First-principles data

ZrTi5N6 (C2/m, monoclinic) / DFT (PBEsol) / heat of formation -1.9 eV per atom
ordered Hf0.5Zr0.5S2 (C2/m, monoclinic) / PBE+D3(BJ) / volume per atom 22 Å³ per atom
(110)-oriented zinc-blende InP surface (F-43m, cubic), 12.5 Å thin film / DFT (PBEsol) / ionization potential 5.2 eV [experimental value: ionisation energy = 5.68 eV (single crystal, (110) face, photoelectric threshold)]
NbVO5 (Cc, monoclinic) / DFT (PBEsol) / bulk modulus 112 GPa
ZrTe2 (P-3m1, trigonal), two-dimensional (2D) nanosheet, 3-layer-thick film / DFT-LDA / work function Φ 5.1 eV
AgP2BiSe6 (R-3, rhombohedral), two-dimensional (2D) nanosheet, 4-layer-thick film / DFT-LDA / CBM depth below vacuum 4.5 eV
Mg2CdZnS4 (Pm), Sb substituting for S (next to 3 Mg and 1 Zn), 1 in 16 / PBE0 (remark: doubtful) / total spin magnetic moment of the cell 1 μ_B
Zr4MoC5 (R-3m, rhombohedral) / DFT (PBE) / electronic density of states near the Fermi level (within about 0.4 eV) 0.256 states/eV per atom
ordered LiTa0.5Nb0.5O3 (R3, rhombohedral) / PW91 / highest Γ-point phonon frequency of the simulation cell 878.5 cm-1 / mixing enthalpy with respect to R3c LiNbO3 and R3c LiTaO3 1.769 meV per atom
ordered W0.5Mo0.5STe (Cm, monoclinic), two-dimensional (2D) nanosheet, 1 ML / SCAN (remark: doubtful: it includes the strain energy of another functional's geometry) / heat of formation -0.5 eV per atom
delafossite AgInO2 (R-3m), Ge substituting for In, 1 in 7 / DFT (PBEsol) / substitution energy 0.0 eV
NbFeSb (F-43m) / DFT (PBE) / calculated largest Eg near the Fermi energy 0.514 eV / calculated energy of the lowest unoccupied state relative to the highest occupied state 0.514 eV [experimental value: band gap = 0.41 eV (room-temperature FTIR reflectance)]
B2AsSb (R3m, rhombohedral), neutral As vacancy defect (VAs), 28-atom simulation cell, with respect to the elemental phases / revPBE (remark: doubtful: it includes the strain energy of another functional's geometry) / defect formation energy 5.3 eV
ordered Sn0.5Ge0.5 (Fmmm, orthorhombic) / DFT-LDA / volume per atom 22 Å³ per atom
ordered RuGe0.25Si0.75 (R3, rhombohedral), neutral Ru on the Ge site (RuGe), 32-atom simulation cell, with respect to the elemental phases / rev-vdW-DF2 (remark: doubtful: it includes the strain energy of another functional's geometry) / defect formation energy 1.9 eV
MnZn (Pm-3m), (110) surface, 17.0 Å film / WC (remark: not the ground state) / magnetization M 1.6 μB/atom